1. zinc-blende gallium arsenide (F-43m, no. 216): the study of doping limits (r2SCAN+rVV10, against HSE06's band edges) n-type doping limit below the conduction-band bottom -0.22 eV, p-type doping limit above the valence-band top -0.94 eV, lower doping limit -0.94 eV
2. zirconium tantalum sulfide ZrTaS$_4$ (P2/m, no. 10): optB86b-vdW density 5.38 g/cm³, energy above competing phases 35 meV/atom, states at Fermi level 0.36 per eV per atom
3. Yb-Sn compound YbSn (P4/mmm, no. 123): r²SCAN net magnetic moment 0.00 μB per atom
4. hafnium niobium silicide Hf$_2$NbSi$_2$ (P4/mbm, no. 127): r²SCAN density 9.75 g/cm³, energy above competing phases -30 meV/atom, cohesive energy 6.56 eV/atom, states at Fermi level 0.34 per eV per atom
5. ordered Sn$_{0.25}$Ge$_{0.5}$Si$_{0.25}$ (I-42d, no. 122), $\mathrm{As_{i}}$: the study of a defect (r2SCAN, against HSE06's band edges) defect's formation energy in mid-gap, under the growth that favours it 3.28 eV, interstitial's formation energy in mid-gap, from its element 3.03 eV
6. β-gallium oxide, $\mathrm{Li_{Ga}}$: r2SCAN, against HSE06's band edges defect's donor level, below the conduction-band bottom 3.06 eV, defect's deepest level, from the nearer band edge 1.97 eV
7. mcbirneyite (copper(II) orthovanadate): r2SCAN+U+rVV10 volume 11.7 Å³ per atom [expt.: volume = 11.98 Å³/atom (diffraction)]
8. NaBaBO$_3$ (1 1 0) surface (C2/m, no. 12): r²SCAN surface energy 0.73 J/m²
9. Mn$_5$SiB$_2$ (0 0 1) surface (I4/mcm, no. 140): r²SCAN surface energy 2.12 J/m²
10. Sr$_3$Ge$_2$O$_7$ (I4/mmm, no. 139): HSE calculated least direct gap 4.00 eV, density 5.95 g/cm³, energy above competing phases 101 meV/atom
11. Mg-Ag-Cd compound MgAg$_2$Cd$_2$ (C2/m, no. 12), (0 0 1) surface plane: r²SCAN work function 4.07 eV
12. In3Se4 (R-3m): GGA-PBEsol shear modulus 17 GPa, Young's modulus 44 GPa
13. lithium cadmium titanium oxide Li$_2$CdTiO$_4$ (P4$_1$22, no. 91), neutral $\mathrm{Va_{O}}$: r²SCAN change of the net moment by a vacancy 0.00 μB
14. CuC$_3$H$_2$O$_4$·H$_2$O (Pmn2$_1$, no. 31): r2SCAN+U+rVV10 shear modulus 9 GPa, Young's modulus 22 GPa
15. zinc arsenate (Zn$_3$(AsO$_4$)$_2$) (P2$_1$/c, no. 14): HSE calculated least direct gap 4.56 eV, calculated band gap with spin-orbit coupling 4.42 eV, density 4.48 g/cm³, energy above competing phases 12 meV/atom [expt.: Zn3(AsO4)2 (phase not stated): density = 4.913 g/cm³ (288 K)]
16. sulvanite Cu$_3$VS$_4$ (P-43m, no. 215), temperature: 300, doping: 20: r2SCAN's bands with HSE06's correction to the gap (without spin-orbit coupling) calculated band gap of the bands used, negative for an overlap 2.03 eV
17. pyrite-type GeN$_2$: an optimally tuned hybrid (PBE-based, with a spin-orbit correction) calculated excess of the least direct gap over the band gap, by the optimally tuned hybrid 0.51 eV
18. bismuth gallium telluride BiGaTe$_2$ (R3m, no. 160): r²SCAN density 6.53 g/cm³, energy above competing phases 180 meV/atom, cohesive energy 2.57 eV/atom
19. lanthanum indium telluride La$_2$InTe (P4/mmm, no. 123), (1 1 0) surface plane: r²SCAN surface energy 0.60 J/m²
20. yttrium bismuth oxide YBiO$_3$ (R3c, no. 161): derived from HSE06, and from the study of self-trapping (r2SCAN, with the carrier's self-interaction removed), with any spin-orbit correction calculated band gap, with any spin-orbit shift, less the depth of the self-trapped electron's level 1.42 eV
21. calcium niobium oxide CaNb$_2$O$_4$ (Pbcm, no. 57): HSE calculated least direct gap 2.38 eV, density 5.53 g/cm³, energy above competing phases -96 meV/atom
22. Ca3P2 (C2/m): r2SCAN+rVV10 calculated band gap 2.00 eV
23. hafnium indium carbide MAX phase (10-11) surface: r2SCAN+rVV10 surface energy 2.33 J/m²
24. barium tantalum oxide Ba$_5$Ta$_4$O$_{15}$ (P-3m1, no. 164): HSE calculated band gap 4.52 eV [expt.: band gap = 3.98 eV (powder, UV-vis diffuse reflectance)]